First-principles data

LuO$_4$Sb [I4$_1$/amd, No. 141]; PET-MAD-S 1.6+D3(BJ) (machine-learned potential); C44: 56.40 GPa; ν (Hill average): 0.331; longitudinal wave velocity of the polycrystalline aggregate: 5.436 km s⁻¹; transverse acoustic velocity v$_T$ in polycrystalline form: 2.730 km s⁻¹; θ$_D$^el: 378.6 K
ThSi2-type YSi2 [I41/amd]; optB88-vdW; atomic volume: 19.4 Å³/atom [lab value: YSi2 (P6/mmm): volume = 17.71 Å³/atom (diffraction)]
Al$_2$CoIr [I4/mmm, No. 139]; DFT (PBEsol); atomic volume: 12.5 Å³/atom
Pd7Al3 [C2/m], -2.4% biaxial strain in the (010) plane, other dimensions held; r2SCAN+SOC; DOS near E$_F$ (about ±0.2 eV): 0.284 states/eV per atom
NiO$_6$Ta$_2$ [Cmmm, No. 65]; rMS-RPBEl (remark: not the ground state); net spin moment: 0.22 μB per atom
CCrFe$_2$Sn [P4/mmm, No. 123]; rVV10; calculated bandgap energy: 0.00 eV
Co$_4$Ir$_3$Rh [P4mm, No. 99]; optPBE-vdW; net spin moment: 0.77 μB per atom
Pd$_5$Sn [Pmmn, No. 59]; r2SCAN meta-GGA; θ$_D$^el: 275.4 K
BaO$_6$Pb$_4$Sr [Amm2, No. 38], in the unit cell of BaSrSn$_4$O$_6$; DSH; calculated bandgap energy: 2.32 eV
La$_2$O$_6$PdZn [R$\bar{3}$, No. 148]; PBEsol+DMFT; largest paramagnetic-state d-shell local moment at long times: 0.000 μB; highest instantaneous on-site magnetic moment of the d electrons: 1.107 μB
Cu4Al [R-3m]; DFT (PBEsol); atomic volume: 12.1 Å³/atom
MnPt$_3$Si$_4$Y$_2$ [P$\bar{4}$m2, No. 115]; DFT (PBEsol); frequency of the lowest Γ-point optical mode (negative values denote imaginary frequencies): 73.05 cm^-1
S$_7$SeTi$_2$Zr$_2$ [Cm, No. 8]; DFT (PBEsol); formation energy per atom: -1.41 eV/atom
KLiVF6 [P312]; CHGNet 0.3.0 (machine-learned potential); atomic volume: 14.1 Å³/atom
Sn2Pb2SeTe3 [I4/mmm]; DFT (PBEsol); atomic volume: 31.2 Å³/atom
Lu$_3$NbO$_7$ [Cmcm, No. 63]; MACE-MPA-0 (machine-learned potential); atomic volume: 12.7 Å³/atom
PbFBr, sheet, on the lattice of PbFI; DFT (PBEsol); effective mass of electrons: 0.47 m_e
CaO$_6$SeZr [P312, No. 149], in the unit cell of CaZrTeO$_6$; DD-r2SCANH; calculated lowest direct bandgap: 4.575 eV
Ga$_3$InN$_3$Sb [Cm, No. 8]; r2SCAN meta-GGA; atomic volume: 18.7 Å³/atom
Ba$_2$IKO$_6$ [R$\bar{3}$, No. 148]; r2SCAN50; calculated lowest direct bandgap: 8.690 eV; 50th-percentile optical transition energy: 15.69 eV
CdGa$_2$MgPd$_4$ [P4/mmm, No. 123]; vdW-DF2; frequency of the lowest Γ-point optical mode (negative values denote imaginary frequencies): 60.63 cm^-1
GeNi$_2$Si [Pmc2$_1$, No. 26], +0.8% strain applied along the [100] axis; PET-OMat-S (machine-learned potential); atomic volume: 12.9 Å³/atom
S$_4$Ta$_2$Te$_2$W [P3m1, No. 156]; r2SCAN-L (remark: doubtful: it includes the strain energy of another functional's geometry); formation energy per atom: -0.78 eV/atom
BiNbO$_6$Sn$_2$ [R3, No. 146], +1.5% strain applied along the [11$\bar{2}$0] axis; rev-vdW-DF2; atomic volume: 17.8 Å³/atom
Ag$_2$RbSe$_2$Tl [Pmma, No. 51]; mBEEF (remark: doubtful: it includes the strain energy of another functional's geometry); energy difference ΔE with respect to the P$\bar{3}$m1 arrangement having 25% dissimilar-atom pairs: 9.538 meV per atom
Al$_3$As$_3$BSb [Amm2, No. 38], -1% strain applied along the [001] axis; r2SCAN meta-GGA; atomic volume: 21.8 Å³/atom
H$_6$NaRuSc [F$\bar{4}$3m, No. 216]; WC; formation energy per atom: -0.46 eV/atom
AgAlSiTe$_4$ [I$\bar{4}$, No. 82], +0.8% strain applied along the [001] axis; HSE06 hybrid DFT; effective mass of electrons: 0.47 m_e
CuK$_5$Sb$_2$ [R$\bar{3}$m, No. 166]; HSE06 hybrid DFT; calculated lowest direct bandgap: 1.508 eV; direction-averaged hole mass m$_h$ (harmonic mean): 1.003 m_e
N$_4$NbTiV$_2$ [P4/mmm, No. 123], (110) plane strained biaxially by -2%; DFT (PBEsol); DOS near E$_F$ (about ±0.2 eV): 0.663 states/eV per atom; elastic strain energy: 18.65 meV per atom; mean biaxial stress (tension positive): -17.23 GPa
C$_{24}$H$_{18}$N$_6$ [P$\bar{1}$, No. 2]; rVV10; frequency of the lowest Γ-point optical mode (negative values denote imaginary frequencies): 31.20 cm^-1
CuF$_6$Zr [P$\bar{3}$, No. 147]; OFR2; net spin moment: 0.12 μB per atom